{"formula": "MgCdSe₂", "sg": "I4̄2d", "xc": "DFT (PBEsol)", "static permittivity": 8.8}
{"formula": "PdF₄", "sg": "Fdd2", "case": "+0.8% equibiaxial strain in (001)", "xc": "r2SCAN+D3(BJ)-ATM", "static permittivity": 5.0}
{"formula": "MgCd₃SeS₃", "sg": "Amm2", "xc": "DFT-LDA", "remark": "doubtful", "static permittivity": 9.1}
{"formula": "Mg2GaPN4", "sg": "Pmn21", "case": "+0.8% biaxial strain in the (001) plane", "xc": "DFT (PBEsol)", "static permittivity": 9.4}
{"formula": "Ga₂AlBP₄", "sg": "R3m", "case": "-1.5% equibiaxial strain in (112̄0)", "xc": "DFT (PBEsol)", "remark": "doubtful", "static permittivity": 11.7}
{"formula": "InGa₃Al₂P₄As₂", "sg": "Cm", "xc": "DFT (PBEsol)", "remark": "doubtful", "static permittivity": 13.0}
{"formula": "Cs3KLi2P2", "sg": "Pm", "case": "+2.25% shear strain between [001] and [010]", "xc": "DFT (r2SCAN)", "static permittivity": 14.6}
{"formula": "CsI2", "sg": "C2/m", "case": "+2.25% shear strain between [010] and [100]", "xc": "DFT (PBEsol)", "static permittivity": 10.9}
{"formula": "rhombohedral KNbO3", "sg": "R3m", "case": "-1.5% uniaxial strain along [1-100]", "xc": "DFT (PBEsol)", "static permittivity": 95.7, "experiment": "unstrained KNbO3 (perovskite, Amm2): static permittivity 700 (298 K)"}
{"formula": "K₂CaCd₂Te₄", "sg": "C2/m", "xc": "DFT (r2SCAN)", "static permittivity": 11.7}
{"formula": "BeMg3Se4", "sg": "I-42m", "case": "on the lattice of BeMg3S4", "xc": "DFT (r2SCAN)", "static permittivity": 6.4}
{"formula": "Rb₂LuGaCl₆", "sg": "R3̄", "xc": "DFT (r2SCAN)", "static permittivity": 14.6}
{"formula": "ZnInAlSe3Te", "sg": "P1", "xc": "DFT (PBEsol)", "remark": "doubtful", "static permittivity": 11.2}
{"formula": "LuNbO4", "sg": "F-43m", "xc": "DFT (PBEsol)", "static permittivity": 3.9, "experiment": "LuNbO4 (C2/c): static permittivity 17.4 (ceramic, microwave frequency (GHz))"}
{"formula": "NaHCl2", "sg": "Pnnm", "xc": "DFT (r2SCAN)", "static permittivity": 11.3}
{"formula": "MgZn₃Te₄", "sg": "P4̄3m", "xc": "r2SCAN+D4", "static permittivity": 9.6}
{"formula": "SrCaMgN6C6O6", "sg": "R3", "xc": "DFT (PBEsol)", "static permittivity": 10.7}
{"formula": "RbBTiO₄", "sg": "F4̄3m", "xc": "DFT (PBEsol)", "static permittivity": 8.0}
{"formula": "CsAuZnSe₂", "sg": "Cmme", "case": "strained +3.38% in shear between [001] and [100]", "xc": "DFT (PBEsol)", "static permittivity": 11.0}
{"formula": "La₂STeH₂", "sg": "P3̄m1", "xc": "DFT (r2SCAN)", "static permittivity": 15.2}
{"formula": "Sc₂InGaN₄", "sg": "R3m", "xc": "r2SCAN+D3(BJ)", "static permittivity": 42.4}
{"formula": "CsK₂Cl₃", "sg": "P3̄m1", "xc": "DFT (r2SCAN)", "static permittivity": 5.1}
{"formula": "BiAsO4", "sg": "Pbcn", "xc": "DFT (PBEsol)", "static permittivity": 38.4}
{"formula": "BSiPN₄", "sg": "R3", "case": "+1.5% equibiaxial strain in (101̄0)", "xc": "r2SCAN+D4", "static permittivity": 6.4}
{"formula": "Au4H4SeS3", "sg": "Cm", "xc": "r2SCAN+D3(BJ)", "static permittivity": 6.6}
{"formula": "KCaBi", "sg": "P4/nmm", "xc": "DFT (PBEsol)", "remark": "doubtful", "static permittivity": 14.0}
{"formula": "Hf₂SnGeO₈", "sg": "I4̄m2", "xc": "DFT (r2SCAN)", "static permittivity": 21.8}
{"formula": "Al₄PAs₃", "sg": "Amm2", "xc": "DFT (PBEsol)", "remark": "doubtful", "static permittivity": 11.3}
{"formula": "Sr₂ZnTeO₆", "sg": "C2/m", "xc": "DFT (PBEsol)", "static permittivity": 18.5, "experiment": "static permittivity 14.1 (powder)"}
{"formula": "KGaSe2", "sg": "C2/c", "case": "+0.8% biaxial strain in the (001) plane", "xc": "DFT (PBEsol)", "static permittivity": 8.8}
{"formula": "NaLuRuH₆", "sg": "F4̄3m", "xc": "DFT (PBEsol)", "static permittivity": 12.6}
{"formula": "NaTlSe₂S", "sg": "Cm", "xc": "DFT (PBEsol)", "remark": "doubtful", "static permittivity": 22.4}